Simulation summary

Task: estimate the TPSS result for AuGaSeTe (P4mm, no. 99) (cell parameters taken from AuInTeSe).
Answer: density of states N(E) averaged over approximately EF ± 0.2 eV 0.468 states/eV per atom

Task: estimate the HSE06 result for AuBa₅Zn₄ (P4/mmm, no. 123).
Answer: minimum optical phonon frequency ω_min at the Γ point (imaginary modes negative) 26.04 cm-1

Task: estimate the GW (G0W0 from r2SCAN) result for Ba₂O₂S₂Sn (P2₁/m, no. 11).
Answer: computed lowest direct band-gap energy E_dir 4.205 eV

Task: estimate the revTPSS result for BaO₆V₄ (P4/mmm, no. 123).
Answer: density of states N(E) averaged over approximately EF ± 0.4 eV 0.410 states/eV per atom

Q: What does r2SCAN give for LaCu2BiO2Se2 (Cmm2)?
A: The computed VBM–CBM gap is 1.2 eV.

Q: What does r2SCAN give for Co₃NiRu₂ (Pm, no. 6) (at p = 1.5 GPa)?
A: The total magnetic moment per atom is 1.1 μ_B/atom.

Q: What does HSEsol give for germanium carbide (GeC) (P6₃/mmc, no. 194)?
A: The computed lowest direct band-gap energy E_dir is 1.133 eV.

Q: What does SevenNet-l3i5 (machine-learned potential) give for WFe3Ni4 (I4/mmm) (at 2 GPa)?
A: The average volume per atom is 12 Å3/atom.

Q: What does r2SCAN give for BaIr₂O₆Sr (P3m1, no. 156)?
A: The computed VBM–CBM gap is 0.0 eV.

Q: What does SevenNet-l3i5 (machine-learned potential) give for As₈Hf₃Sc₅ (R-3m, no. 166)?
A: The average volume per atom is 20 Å3/atom.

Q: What does MVS give for PuRu₂Si₂ (Fmmm, no. 69) (remark: not the ground state)?
A: The computed VBM–CBM gap is 0.0 eV.

Task: estimate the MACE-MPA-0 (machine-learned potential) result for CoFe₃Nb₂ (P6₃/mmc, no. 194).
Answer: elastic modulus C44 34.84 GPa, Voigt-Reuss-Hill Poisson ratio ν_VRH 0.366, polycrystalline longitudinal sound velocity 5.179 km s⁻¹, polycrystalline transverse sound velocity 2.380 km s⁻¹ and elastic-constant Debye temperature TD 338.1 K

Task: estimate the SevenNet-0 (machine-learned potential) result for Fe₂Ga₃Pt (P4/mmm, no. 123).
Answer: bulk elastic modulus 113 GPa

Task: estimate the LDA result for CuGaSe2 (Ibam).
Answer: harmonic mean of the directional hole effective masses 0.341 m_e
As measured, CuGaSe2 (I-42d) has a hole mass of 1.2 m_e.

Task: estimate the r2SCAN result for AuCoCu₄Sn₆ (P-3m1, no. 164) (at p = 10 GPa).
Answer: average volume per atom 17 Å3/atom

Task: estimate the HSE06 result for CuMnSi (Cm, no. 8).
Answer: total magnetic moment per atom 0.5 μ_B/atom

Q: What does PBEsol give for Co₂Cu₂MoTi₃ (P4mm, no. 99)?
A: The density of states N(E) averaged over approximately EF ± 0.2 eV is 0.610 states/eV per atom, the Hill-averaged shear modulus GH is 72.05 GPa, the Young's modulus E in the Hill approximation is 191.1 GPa, the elastic modulus C11 is 305.6 GPa, the elastic modulus C12 is 104.8 GPa and the elastic modulus C13 is 149.4 GPa.

Task: estimate the MACE-MPA-0 (machine-learned potential) result for Al₃As₄In (P2/c, no. 13).
Answer: average volume per atom 20 Å3/atom

Task: estimate the PBEsol result for scandium phosphide (ScP) (P6₃/mmc, no. 194).
Answer: average volume per atom 19 Å3/atom
In the lab, ScP (Fm-3m) shows a volume of 18.74 Å³/atom (diffraction).

Q: What does SevenNet-0 (machine-learned potential) give for FTeY (P6₃/mmc, no. 194)?
A: The average volume per atom is 25 Å3/atom.

Task: estimate the r2SCAN-L result for P₄S₃Se₂ (C2/c, no. 15).
Answer: onset energy of strong light absorption (abs. coeff. 10/μm) 1.586 eV, reflectance (589 nm) 33.04 %, RI at 589 nm 3.410, RI at 193 nm 2.118 and k at 193 nm 1.537

Task: estimate the TM result for pyrite-type palladium diselenide (+2% strain applied along the [010] axis).
Answer: E_strain 0.547 meV per atom and uniaxial stress σ (positive in tension) 0.468 GPa

Task: estimate the LAK result for Cs2TlCl5 (I4mm) (-1.5% uniaxial strain along [110]).
Answer: harmonic mean of the directional hole effective masses 2.116 m_e, E_strain 0.357 meV per atom and uniaxial stress σ (positive in tension) -0.177 GPa

Q: What does HSE06+D3(BJ) give for AgC4N3 (Ima2) (+1.6% biaxial strain in the (010) plane, other dimensions held)?
A: The computed VBM–CBM gap is 4.8 eV.